First-principles data

- SnSi3C4 (P3m1), -1.5% biaxial strain in the (0001) plane: PBE0 computed smallest direct gap 4.200 eV
- κ-carbide Fe₃AlC: DFT-PBEsol average DOS within approximately ±0.2 eV of the Fermi level 0.981 states/eV per atom, spin polarization ratio near the Fermi energy -53.43 %, G_H 105.3 GPa, Young's modulus (Voigt–Reuss–Hill average) 275.2 GPa, elastic constant C44 69.80 GPa, largest atomic spin magnetic moment 1.057 μB
- vacancy-ordered double perovskite cesium chloroplatinate (Fm3̄m, no. 225): DFT-PBEsol lattice parameter a 10.20 Å, crystallographic density D_x 4.221 g cm⁻³, mean NN distance 2.609 Å [experiment: a = 10.19 Å (powder), density = 4.197 g/cm³]
- EuCo₄Ni₆Si₂ (P4/nmm, no. 129): PBE+U volume 12 Å³/atom
- Sr6CN2Te (P4/mmm): SevenNet-0 (machine-learned potential) heat of formation -0.4 eV per atom
- BaNCTeCl (P2₁/m, no. 11), -2.4% biaxial strain in the (100) plane: PW91 (remark: doubtful) m_h* (harmonic average over directions) 1.293 m0
- V₂Al₅ (P4/mbm, no. 127): DFT-PBE average DOS within approximately ±0.4 eV of the Fermi level 0.593 states/eV per atom
- Cs₂CoO₂ (I4/mmm, no. 139): DFT-PBEsol largest atomic spin magnetic moment 2.264 μB
- Sn5Si3 (Cm): optB88-vdW volume 30 Å³/atom
- tetragonal rutile vanadium dioxide, +1% biaxial strain in the (001) plane: DFT-r2SCAN (remark: doubtful) strain perpendicular to the (001) plane -0.819 %
- BaMgAgN (F-43m): PET-OMat-S (machine-learned potential) min. optical phonon freq. at Γ (imag. as negative) -147.6 1/cm
- ordered In₀.₂₅Ga₀.₇₅N (P4̄m2, no. 115), +1.2% biaxial strain in the (001) plane: DFT-PBEsol volume 12 Å³/atom
- HoCoCd₂Ga₃ (P4̄m2, no. 115), +3% biaxial strain in the (001) plane: MACE-MPA-0 (machine-learned potential) ΔE vs. the undeformed cell 11.50 meV per atom, mean biaxial stress (tension positive) 2.983 GPa
- B20 AlPt (P2₁3, no. 198): DFT-PBEsol crystallographic density D_x 12.78 g cm⁻³, mean NN distance 2.597 Å, lattice parameter a 4.868 Å, mean bond length between the Al site and its 7 nearest neighbours 2.605 Å [experiment: density = 12.8 g/cm³ (X-ray), a = 4.866 Å (FeSi type)]
- ordered AlTe₀.₅Se₀.₂₅S₀.₂₅ (P3m1, no. 156), +0.8% biaxial strain in the (0001) plane: PET-OMat-S+D3(BJ) (machine-learned potential) volume 27 Å³/atom
- ordered In₀.₅Ga₀.₃₇₅Al₀.₁₂₅N (P4̄, no. 81), +3% biaxial strain in the (001) plane: MACE-MPA-0 (machine-learned potential) ΔE vs. the undeformed cell 10.62 meV per atom, mean biaxial stress (tension positive) 4.134 GPa
- NbWS₃Te (Pm, no. 6): optB88-vdW computed band gap 0.0 eV
- NiSb2O4 (P42/mbc): DFT-r2SCAN (remark: not the ground state; doubtful: it includes the strain energy of another functional's geometry) heat of formation -1.3 eV per atom
- Sr2HfTiO6 (Amm2), +1.5% biaxial strain in the (001) plane: GLLB-SC average electron effective mass 2.60 m0
- ordered In₀.₂₅Ga₀.₇₅Se (P3m1, no. 156): PBE+D3(BJ) heat of formation -0.5 eV per atom
- NaLiTa2O4 (P-3m1), +1.6% biaxial strain in the (0001) plane: PET-OMat-S (machine-learned potential) volume 11 Å³/atom
- Zr₂Ag (I4/mmm, no. 139): DFT-PBEsol volume 21 Å³/atom [experiment: volume = 21.08 Å³/atom (diffraction)]
- ordered GeS₀.₅Se₀.₂₅Te₀.₂₅ (Pm, no. 6): rev-vdW-DF2 heat of formation -0.2 eV per atom
- rock-salt ScSe (Fm-3m), +2.4% uniaxial strain along [111]: MACE-MPA-0 (machine-learned potential) min. optical phonon freq. at Γ (imag. as negative) 188.7 1/cm